Computed values

With rev-vdW-DF2, we obtain for SrPt3Al2 in P6/mmm a calculated energy gap of 0.00 eV.
Calculations on ScPtGa in P-62m with HISS+SOC yield a calculated energy gap of 0.00 eV.
Calculations on MgZnGeO4 in Imma with rigid-ion Morse (force field) yield a polycrystalline shear modulus in the Voigt-Reuss-Hill approximation of 78.11 GPa, a VRH Young's modulus of 203.7 GPa, a Voigt-Reuss-Hill Poisson ratio ν_VRH of 0.304, a longitudinal sound velocity vl (polycrystalline) of 7.322 km/s, a transverse elastic wave velocity in the polycrystal of 3.886 km/s and an elastic Debye temperature θD of 592.7 K.
Calculations on HfNbMo2N4 in P2/m with GGA-PBEsol yield a calculated energy gap of 0.00 eV.
Calculations on SrCd2O3 in Immm (on the lattice of SrZn2O3) with HSE yield a calculated Eg (direct) of 2.736 eV.
Calculations on Be2Cd2ZnHgS6 in Cm (+0.75% shear strain between [100] and [010]) with HSE yield a calculated energy gap of 2.35 eV.
With r2SCAN+rVV10, we obtain for HfPtS3Te in P3m1 a density of states N(E) averaged over approximately EF ± 0.2 eV of 0.174 states/eV per atom.
With r²SCAN, we obtain for magnesium metasilicate post-perovskite in Cmcm (-1% uniaxial strain along [010]) a lattice constant a of 2.685 Å, a length of lattice vector b of 8.989 Å, a cell parameter along the c axis of 6.665 Å, a density ρ of 4.145 g/cm³, an average nearest-neighbour interatomic distance of 1.841 Å and a shortest center-to-vertex distance in the Mg coordination polyhedron of 2.019 Å. As measured, unstrained MgSiO3 (phase not stated) has a density of 3.19 g/cm³ (monoclinic).
With HISS, we obtain for Ti3AuN in Pm-3m (+2% biaxial strain in the (001) plane) a calculated energy gap of 0.00 eV.
With HSE, we obtain for wurtzite indium(III) phosphide in P6_3mc (-3% biaxial strain in the (10-10) plane) a calculated energy gap of 1.58 eV. Experimentally, InP (P63mc) has a band gap of 1.42 eV (nanostructure, 300 K, photoluminescence).
With LDA, we obtain for Bi2TeS in R3m a density of states N(E) averaged over approximately EF ± 0.2 eV of 0.434 states/eV per atom and an average vF of 7.174 10⁵ m/s.
With LDA, we obtain for TaZr2 in I4/mmm (remark: doubtful: it includes the strain energy of another functional's geometry) a ΔEf of 0.22 eV atom⁻¹.
Calculations on KLi2SbS4 in I-42m with HSE yield an effective mass of electrons of 0.66 m0.
Calculations on Mo2RuAl9 in P312 with r²SCAN yield a ρph(300 K) in the ab plane of 58.04 micro-ohm cm, a c-axis electron-phonon resistivity at 300 K of 64.57 micro-ohm cm, an electron-phonon coupling strength λ of 0.716 and an electronic mean free path at T = 300 K of 4.082 nm.
With r²SCAN, we obtain for VO in R-3m an average volume per atom of 8.8 Å3/atom. In the lab, VO (Fm-3m) shows a volume of 8.57 Å³/atom (diffraction).
With GGA-PBEsol, we obtain for Ca4ZnO5 in I4 a lowest optical-branch frequency at the BZ center (negative for an imaginary mode) of 101.8 cm⁻¹, a relative permittivity εr (electronic contribution, averaged over directions) of 4.157, a directionally averaged long-wavelength refractive index of 2.039 and a double refraction (ne − no) of -0.009.
With CAM-B3LYP, we obtain for ordered In0.8Ga0.2N in R-3m an average volume per atom of 11.8 Å3/atom.
Calculations on MoPt in Pmma (-2.4% biaxial strain in the (010) plane, other dimensions held) with MEAM (force field) (remark: without LO-TO splitting) yield a highest Γ-point phonon frequency of 398 cm⁻¹.
Calculations on LaYMn2Ru2P4 in C222 with MACE-MPA-0 (machine-learned potential) yield a transverse elastic wave velocity in the polycrystal of 2.924 km/s and an elastic Debye temperature θD of 387.1 K.
Calculations on Ca2CdZnSe4 in Amm2 with r²SCAN yield a lowest optical-branch frequency at the BZ center (negative for an imaginary mode) of 32.79 cm⁻¹, a relative permittivity εr (electronic contribution, averaged over directions) of 4.907 and a directionally averaged long-wavelength refractive index of 2.215.
Calculations on In4NP2Sb in P-4m2 with HSE03 yield a bulk modulus of 70 GPa.
With rSCAN, we obtain for MgCd4S2Te3 in R3m a calculated Eg (direct) of 0.512 eV.
Calculations on RbBaSb in P6_3/mmc with r²SCAN (remark: doubtful: the gap is so narrow that the bands may be inverted) yield a direction-averaged hole mass mh (harmonic mean) of 0.201 m0.
Calculations on InAl5N4As2 in R3 with HSE yield a calculated energy gap of 1.43 eV.
Calculations on Cu2SiS3 in Imm2 with DD-PBE0 yield a calculated energy gap of 1.08 eV. When Cu2SiS3 (Cc) is measured, the band gap is 2.56 eV (powder).
With HSE, we obtain for CsMg4P2As in P4/mmm an effective mass of electrons of 0.34 m0.
Calculations on Ba2LaTaO6 in Fm-3m with HSE (remark: without LO-TO splitting) yield a highest Γ-point phonon frequency of 835 cm⁻¹.
With HISS, we obtain for Cd2Zn5O7 in R3m (on the lattice of Mg2Zn5O7) a calculated Eg (direct) of 1.917 eV.
Calculations on CaSnCl4 in C2/m with rVV10 yield a lowest optical-branch frequency at the BZ center (negative for an imaginary mode) of 35.33 cm⁻¹.
Calculations on ZrGeO4 (zirconium germanate) in Cmmm with r²SCAN yield a lattice constant a of 6.523 Å, a length of lattice vector b of 6.678 Å, a cell parameter along the c axis of 3.062 Å, a density ρ of 5.673 g/cm³, an average nearest-neighbour interatomic distance of 1.936 Å and a mean separation ⟨d⟩ between zirconium and its 6 closest neighbors of 2.082 Å.
With rVV10, we obtain for CaAgSeCl in R-3m a single-crystal elastic constant C13 of 29.94 GPa, a single-crystal elastic constant C33 of 31.56 GPa, a single-crystal elastic constant C44 of 23.08 GPa and a Voigt-Reuss-Hill Poisson ratio ν_VRH of 0.309.
With PET-OMAD-S (machine-learned potential), we obtain for Hf4Ge3C in Pm-3m (remark: doubtful: the cell and its end members may not have kept one structure) an alloy formation enthalpy from the Fm-3m parent compounds HfC and HfGe of 313.2 meV atom⁻¹.